Calculated properties

RbLaO2 [R-3m] by optB88-vdW -> V/N 19.9 Å³ per atom; vs lab value: volume = 19.82 Å³/atom (diffraction)
Sn$_{4}$InCu$_{2}$Au [P-3m1] by SOGGA -> density of states within about 0.2 eV of the Fermi energy 0.440 states/eV per atom
Ga$_{3}$Nb$_{2}$ [P-1] by PET-MAD-S 1.6 (machine-learned potential) (remark: without LO-TO splitting) -> top zone-centre optical mode 259 cm-1
InZnAsS [R3m] by HSE06 hybrid DFT -> calculated band gap 0.94 eV
Ba$_{4}$SbBr$_{5}$ [C2/m] by HSE06 hybrid DFT -> calculated band gap 2.35 eV
Ir$_{2}$Ti$_{2}$Lu [I4/mmm] by r2SCAN meta-GGA -> density of states within about 0.2 eV of the Fermi energy 0.862 states/eV per atom
Cr2InC [R3m] by rMS-RPBEl -> ΔE$_{f}$ 0.15 eV/atom
Cd$_{5}$ZnHg$_{6}$Se$_{4}$Te$_{8}$ [Fmm2], +3.6% [100]/[010] shear strain by HSE06 hybrid DFT -> calculated E$_{g}$^dir 0.468 eV
RhIrMoW [Pmmm] by OFR2 -> calculated band gap 0.00 eV
SnAuNi [I4/mmm] by MACE-MPA-0 (machine-learned potential) -> K$_{0}$ 92 GPa
PbO [Fm-3m] by MACE-MPA-0 (machine-learned potential) -> K$_{0}$ 94 GPa; vs lab value: PbO (phase not stated): bulk modulus = 23.1 GPa
Ru$_{4}$VSc$_{3}$ [R-3m], -0.75% biaxial strain parallel to (0001) by PET-OMat-S (machine-learned potential) -> strain energy per atom 1.177 meV atom⁻¹, mean biaxial stress (tension positive) -1.608 GPa
TiSrO$_{3}$ [R-3c] by MS-B86bl -> ΔE$_{f}$ -3.08 eV/atom; vs lab value: TiSrO3 (cubic, Pm-3m): formation enthalpy = -1684 kJ/mol
Sr2MnGe2OS6 [P-421m], spins ferromagnetic by DFT (PBEsol) -> ΔE$_{f}$ -1.24 eV/atom
Ti$_{2}$TaHfO$_{8}$ [C2/m] by PET-OMat-S (machine-learned potential) -> minimum optical phonon frequency ω$_{min}$ at the Γ point (imaginary modes negative) 48.31 cm-1
IrCe$_{2}$Ge [P2$_{1}$/m] by r2SCAN meta-GGA (remark: doubtful: it includes the strain energy of another functional's geometry) -> ΔE$_{f}$ -0.85 eV/atom